crystal & space group & system & functional & remark & result & experimental value \\
\hline
MgHgSeTe & Pmm2, No. 25 & - & PET-OMat-S (machine-learned potential) & - & formation energy -0.60 eV/atom & - \\
GeSnO3 & Pm-3m & - & vdW-DF-cx & - & Poisson's ratio (Hill average) 0.299; longitudinal speed of sound in a polycrystal 6.630 km/s; transverse speed of sound in a polycrystal 3.553 km/s; elastic Debye temperature 502.7 K & - \\
GeHf2O6 & C222 & +1.5% biaxial strain in the (100) plane, other dimensions held & HSE06@PBE & - & calculated smallest direct gap 6.018 eV & - \\
omega-phase Ti & - & under 8 GPa & PET-OMAD-S (machine-learned potential) & without LO-TO splitting & highest zone-center phonon frequency 220 cm-1 & - \\
Cd$_2$SnSe$_2$Te & Imm2, No. 44 & - & PBEsol & - & volume 25.1 Å³/atom & - \\
Hf$_2$SnO$_6$ & P$\bar{3}$m1, No. 164 & - & TPSS & - & calculated band gap 2.81 eV & - \\
Ga$_4$PAs$_3$ & Pm, No. 6 & - & PBEsol & - & formation energy -0.32 eV/atom & - \\
ZrPtSe4 & P-3m1 & - & GFN1-xTB (tight binding) & doubtful: it relaxed to a cell whose proportions differ from the given one's by over 8% & volume 21.2 Å³/atom & - \\
Sn$_3$Ge$_8$C & Pm, No. 6 & - & PET-OMat-S (machine-learned potential) & - & formation energy 0.24 eV/atom & - \\
rock-salt VN & Fm-3m & on the lattice of TiN & revPBE & - & largest spin moment on one atom 0.000 μB; Poisson's ratio (Hill average) 0.256; longitudinal speed of sound in a polycrystal 7.929 km/s; transverse speed of sound in a polycrystal 4.543 km/s; elastic Debye temperature 704.4 K & VN (Fm-3m): Poisson's ratio = 0.256 (film, VRH average of measured elastic constants); unstrained VN (B1, Fm-3m): Debye temperature = 420 K (calorimetric, computed per mole of metal atoms, not per mole of all atoms, low-temperature specific heat) \\
Nb$_2$TiVS$_8$ & Cm, No. 8 & - & r2SCAN & - & net magnetic moment 0.16 μB/atom & - \\
AlB$_7$N$_8$ & Imm2, No. 44 & under 1.5 GPa & LDA & - & volume 8.8 Å³/atom & - \\
CsRbClI & P4mm & -3.6% biaxial strain in the (001) plane, other dimensions held & optB88-vdW & - & energy relative to the unstrained cell 16.74 meV/atom; mean in-plane stress, positive in tension -1.738 GPa & - \\
SiGa & Pm$\bar{3}$m, No. 221 & - & r2SCAN & - & mean Fermi velocity 15.82 10⁵ m/s & - \\
Cd3Tl & R-3m & - & MACE-MPA-0 (machine-learned potential) & - & shear modulus (Hill average) 3.20 GPa; Young's modulus (Hill average) 9.25 GPa; elastic constant C11 28.37 GPa; elastic constant C12 24.65 GPa; elastic constant C13 27.09 GPa; elastic constant C33 37.85 GPa & - \\
IrCo$_4$Ni$_2$ & Cm, No. 8 & +5.4% [100]/[010] shear strain & LDA & - & density of states within about 0.2 eV of the Fermi level 1.372 states/eV per atom; spin polarisation near the Fermi level -26.80 %; largest spin moment on one atom 1.552 μB; energy relative to the unstrained cell 10.22 meV/atom; shear stress 5.652 GPa & - \\
PbHgTe$_2$ & R$\bar{3}$m, No. 166 & - & r2SCAN & - & calculated band gap 0.00 eV & - \\
VGeSi & P4mm, No. 99 & - & MACE-MPA-0 (machine-learned potential) & - & elastic constant C44 116.0 GPa; Poisson's ratio (Hill average) 0.227; longitudinal speed of sound in a polycrystal 6.689 km/s; transverse speed of sound in a polycrystal 3.975 km/s; elastic Debye temperature 548.0 K & - \\
Ta$_2$Nb$_3$MoC$_6$ & P3m1, No. 156 & - & r2SCAN & doubtful: it includes the strain energy of another functional's geometry & formation energy -0.58 eV/atom & - \\
SrCaCd4Sb4 & C2/m & - & r2SCAN & - & lattice constant a 17.53 Å; lattice constant b 4.720 Å; lattice constant c 8.162 Å; density 5.912 g/cm³; mean distance to the nearest neighbour 2.964 Å; β of the conventional cell 117.7 ° & - \\
PbMgS$_2$ & P$\bar{6}$m2, No. 187 & with the lattice vectors of PbCdS$_2$ & LDA & - & calculated band gap 0.00 eV & - \\
SnGeSi$_2$O$_8$ & P2/m, No. 10 & - & SevenNet-l3i5 (machine-learned potential) & - & bulk modulus 229 GPa & - \\
AgCuCr$_2$O$_4$ & C2/m, No. 12 & - & r²SCAN0 & - & net magnetic moment 0.75 μB/atom & - \\
Ni$_{2}$HfSrSb$_{2}$ & R3m & - & BLYP & - & density of states within about 0.2 eV of the Fermi level 0.247 states/eV per atom & - \\